DFT results

Q: What does HSE06 give for C2NZr6 [P42/mnm, tetragonal]?
A: The theoretical bandgap is 0.00 eV.

Task: estimate the HSE06 result for wurtzite-stannite Ag2HgSe4Sn.
Answer: theoretical bandgap 0.43 eV

Q: What does evGW0 give for Be7Cd24O32Pb [Cm, monoclinic]?
A: The theoretical bandgap is 1.33 eV.

Q: What does r²SCAN give for Li3O6SbZn2 [C2/m, monoclinic]?
A: The theoretical bandgap is 3.38 eV.

Q: What does HSE06 give for In2GeSe [R-3m]?
A: The theoretical bandgap is 0.00 eV.

Task: estimate the HSE06 result for Ag8Ge4Hg3S8Te8W [P1, triclinic].
Answer: theoretical bandgap 0.31 eV

Task: estimate the r2SCANh result for Cd8Zn3PtTe12 [P1].
Answer: theoretical bandgap 0.74 eV

Q: What does r2SCAN+rVV10 give for Y5Te7 [C2/m]?
A: The theoretical bandgap is 0.00 eV.

Task: estimate the DD-r2SCANH result for KAlO2 [Fd-3m].
Answer: theoretical bandgap 6.99 eV

In the lab, FeNb2O6 (Pbcn) shows an optical gap of 2.08 eV (columbite, Fe2+ to Nb5+ charge-transfer transition).
Q: What does HSE06 give for FeNb2O6 [Pbcn]?
A: The theoretical bandgap is 2.39 eV.

Q: What does HSE06 give for GeO14Ti3Y4 [R-3m, rhombohedral]?
A: The theoretical bandgap is 4.49 eV.

Q: What does r2SCAN+rVV10 give for C5H9ON [P21/c, monoclinic]?
A: The theoretical bandgap is 4.79 eV.

Task: estimate the r²SCAN result for titanium niobium oxide (TiNb2O7) [P1, triclinic].
Answer: theoretical bandgap 2.60 eV

In experiments on Cu2K2S4Th (C2/m), the optical gap is 2.17 eV (at an unstated temperature, by optical spectroscopy).
Task: estimate the DD-r2SCANH with spin-orbit coupling result for Cu2K2S4Th [C2/m, monoclinic].
Answer: theoretical bandgap 2.44 eV

Task: estimate the GW (G₀W₀@r2SCAN) result for Sr3Sc2O6 [I4/mmm] (start: r²SCAN).
Answer: theoretical bandgap 4.67 eV

Q: What does HSE06 give for Br4ClNb [P-1, triclinic]?
A: The theoretical bandgap is 2.50 eV.

Task: estimate the HSE06 result for silicon monosulfide (SiS) [Pnma, orthorhombic].
Answer: theoretical bandgap 0.00 eV

In experiments on BaHf0.5Ti0.5O3 (alloy, amorphous), the optical gap is 4.6 eV (film, direct allowed transition fit, spectroscopic ellipsometry).
Q: What does evGW0 give for Ba2HfTiO6 [P4mm]?
A: The theoretical bandgap is 4.85 eV.

Task: estimate the HSE06 result for K4U3O10 [I4/mmm].
Answer: theoretical bandgap 1.91 eV

Q: What does HSE06 give for Ga6Se7 [P21/m]?
A: The theoretical bandgap is 0.80 eV.

Q: What does HSE06 give for CuCdGaS3 [C2221]?
A: The theoretical bandgap is 1.93 eV.

Q: What does HSE06 give for La2O4Zn [P42/ncm, tetragonal]?
A: The theoretical bandgap is 3.14 eV.

Q: What does HSE06 give for BaFGaO4Sr2 [I4/mcm, tetragonal]?
A: The theoretical bandgap is 5.72 eV.

Q: What does HSE06 give for KLiSe [P4/nmm, tetragonal]?
A: The theoretical bandgap is 3.62 eV.